Calculated properties

We ran PET-OMat-S (machine-learned potential) on the (100) MoMn2B4 surface (Immm) (4.5 Å thick film) and found that its surface energy is 3.04 J/m². When LaAg2AlIn (P4/mmm) is calculated with WC, the density of states within about 0.4 eV of the Fermi level is 0.649 states/eV per atom. When HgZnSe2 (Cm) is calculated with HSE06, the volume is 26.1 Å³ per atom. We ran HISS on L12 Pt3In (Pm-3m) and found that its density of states within about 0.4 eV of the Fermi level is 0.538 states/eV per atom. We ran optPBE-vdW on CoNi3B4 (Pm) and found that its theoretical band gap is 0.00 eV. We ran r2SCAN+SOC on Sc3PtGa5 (P-62m) and found that its density of states within about 0.4 eV of the Fermi level is 0.239 states/eV per atom. We ran HSE06 on the (100) CaAg2SiSe4 surface (I222) (7.0 Å thick film) (remark: doubtful: the cells may differ in a second way, such as a distortion that only some of them made, so their differences needn't come from the stated change) and found that its theoretical smallest direct gap is 1.924 eV. We ran r2SCAN on wurtzite gallium monophosphide (P6_3mc) and found that its lattice constant a is 3.840 Å and its lattice constant c is 6.336 Å. Experiment gives GaP (P63mc) a = 3.842, c = 6.335 Å (nanostructure, synchrotron X-ray diffraction).